Computed values

Crystal; Symmetry; Case; Functional; θD from the mean sound velocity [K]; experimental value
rutile-type SiO2; -; at 4 GPa; PBEsol; 1180; SiO2 (stishovite, P42/mnm) at ambient pressure: Debye temperature = 1217 K (298 K, from elastic constants, from room-temperature elastic moduli)
ScAlP2; P-4m2; -; PBEsol; 244.0; -
CsYTe2; R-3m; -; PBEsol; 179.0; -
KNbO2; P63/mmc; -; PBEsol; 599.9; -
AgCuSn2; P-3m1; -; PBEsol; 232.0; -
CdZnTe2; R3m; -; PBEsol; 186.5; -
Ta3VC4; Cmmm; -; PBEsol; 637.5; -
AlB2-type TaB2; -; at 9 GPa; PBEsol; 686.4; TaB2 (P6/mmm) at ambient pressure: Debye temperature = 452 K (calorimetric, low-temperature heat capacity)
Ga3P2N; I-4m2; -; PBEsol; 464.8; -
SrCd2P2; C2/m; -; PET-OMAD-S (machine-learned potential); 297.6; -
Li5Mg3; Cmmm; -; MEAM (force field); 383.8; -
ordered Si0.5Sn0.5; Imm2; -; PBEsol; 276.1; -
ordered Ta0.5Nb0.5C; P4/mmm; -; PBEsol; 640.2; -
SrCa2NBi; P4/mmm; -; PET-OMAD-S (machine-learned potential); 328.3; -
Mg3STe2; I-4m2; -; PBEsol+D3; 209.1; -
Au; Fm-3m; -; r2SCAN; 129.6; Debye temperature = 165 K (fcc)
Mg2Si; Fm-3m; -2.4% biaxial strain in the (001) plane; PBEsol; 590.1; unstrained Mg2Si (Fm-3m): Debye temperature = 398 K
NiOsAl2; P4/mmm; -; PET-OMAD-S (machine-learned potential); 473.1; -
cubic LaH2; -; -; PBE+D3(BJ); 339.5; Debye temperature = 348 K (calorimetric, low-temperature heat capacity)
TiAgPt2; P-6m2; -; r2SCAN; 238.4; -
CsCl-type ScRu; -; -; PBEsol; 363.6; -
gamma-MoC; P-6m2; at 5 GPa; PBEsol; 833.0; MoC (phase not stated) at ambient pressure: Debye temperature = 620 K
PtGeO2; R-3m; -; PBEsol; 307.1; -
HfSnS4; I-4; -; PBEsol; 137.9; -